Computed values

| crystal | space group | theory | calculated band gap [eV] | observed |
|---|---|---|---|---|
| cristobalite-type BAsO4 | I-4, #82 | hybrid DFT (HSE06) | 6.83 | - |
| Cs3 K1 O4 | Pm, #6 | hybrid DFT (HSE06) | 3.13 | - |
| Li8Cr2O9 (lithium chromium oxide) | P-1, #2 | DFT (r2SCAN) | 0.45 | - |
| Cs2LiInF6 (cesium lithium indium fluoride) | Fm-3m, #225 | PBE0 | 8.48 | - |
| CaCuGaP2 (calcium copper gallium phosphide) | P3m1, #156 | hybrid DFT (HSE06) | 0.08 | - |
| Cl1 Cs1 I1 | I4/mmm, #139 | hybrid DFT (HSE06) | 3.09 | - |
| LiCu3HfS4 (lithium copper hafnium sulfide) | P-43m, #215 | hybrid DFT (HSE06) | 3.06 | - |
| orthorhombic KH2PO4 | - | an optimally tuned hybrid | 9.93 | KH2PO4 (I-42d): band gap 7.0 eV (298 K) |
| Cl3 P1 | P-1, #2 | DD-RSH-CAM | 6.80 | - |
| LuRuO4 (lutetium ruthenium oxide) | P21/c, #14 | hybrid DFT (HSE06) | 1.54 | - |
| Cu1 P1 S4 Tl2 | C2, #5 | DFT (r2SCAN) | 1.56 | - |
| YRuO3 (yttrium ruthenium oxide) | Pnma, #62 | hybrid DFT (HSE06) | 1.79 | band gap 0.07 eV (temperature dependence of resistivity) |